Computed values

At the r2SCAN level, UHf2Hg2 intermetallic in I4/mmm shows a calculated band gap of 0.00 eV.
According to r2SCAN+rVV10, the (10-11) facet of barium palladium bismuth hydride (BaPdBiH) in P3m1 has a surface energy of 0.58 J/m2.
According to r2SCAN, lithium monophosphide (LiP) in P21/c has a volume of 15.7 Å³/atom. In experiments on LiP (P21/c), the volume is 15.58 Å³/atom (diffraction).
At the r2SCAN level, TmMg2 in P4/nmm shows a density of 4.79 g/cm³, an energy above competing phases of 34 meV/atom and a states at Fermi level of 0.45 per eV per atom.
At the r2SCAN level, cadmium scandium oxide (CdSc2O4) in Fd-3m (remark: without LO-TO splitting) shows a highest zone-center phonon of 639 cm-1.
According to PBE, TiPt intermetallic in Cmcm has a magnetic moment of 0.00 μB/atom.
According to r2SCAN, potassium platinum silicide (KPt2Si) in P-3m1 has a magnetic moment of 0.00 μB/atom.
At the PBEsol level, Al2O3: α-Al2O3 with 1 C, 1 N and 1 O added, and 2 Al removed, in charge state −1, structure 85f333 shows an energy from the start of 0.64 eV.